Formula & Space group & Case & expt. & Method & Remark & Result \\
\hline
orthorhombic MnGaAl3 & Imma & - & - & DFT-r2SCAN & - & V/N 16 Å^3/atom \\
FeCoB & Fmmm & (113) surface & - & DFT-r2SCAN & - & surface energy per unit area 2.6 J/m^2 \\
Cu2NiSiO5 & C2/m & - & - & DFT-HSE06 & without scattering by spins & HSE06 lattice thermal conductivity in the a direction at 300 K from the phonon BTE 5.27 W/m·K; b-axis lattice thermal conductivity at 300 K (HSE06, phonon BTE) 4.29 W/m·K; phonon thermal conductivity along c at 300 K from Boltzmann transport calculations with the HSE06 hybrid functional 7.07 W/m·K; average isotopically pure lattice thermal conductivity at 300 K (BTE, HSE06) 4.96 W/m·K; lattice contribution to the thermal conductivity at 300 K, maximum over all directions (Boltzmann transport, HSE06) 7.42 W/m·K \\
beta-copper(II) selenide & - & - & CuSe (P63/mmc): volume = 19.31 Å³/atom (diffraction) & rev-vdW-DF2 & - & V/N 20 Å^3/atom \\
wulfenite (PbMoO4) & I41/a & (112) surface & - & DFT-r2SCAN & - & surface energy per unit area 0.3 J/m^2 \\
hexagonal Ba3Ir(CN)3 & P63/m & - & - & DFT-r2SCAN & - & formation energy per atom -0.8 eV per atom \\
tetragonal MgAl2Te4 & I-4 & - & - & AMSET without the carriers' screening of phonons (r2SCAN's bands fitted to HSE06's, with spin-orbit coupling) & - & electron mobility at 300 K (AMSET) 90 cm2/V·s; AMSET-calculated power factor (PF) at 300 K, maximised over electron concentration 13.9 μW/(cm K²); Seebeck coefficient calculated with AMSET at 300 K and an electron concentration of 10¹⁹ cm⁻³ -307 μV K⁻¹; maximum n-type thermoelectric figure of merit at 300 K for an assumed κL 0.30; μe (AMSET, 300 K, second-best axis) 79 cm2/V·s; electron POP scattering rate at 300 K (undoped crystal) 33.5 per ps \\
hexagonal NaCd2(0001) slab & P6/mmm & - & - & DFT-PBEsol & - & surface energy per unit area 0.4 J/m^2 \\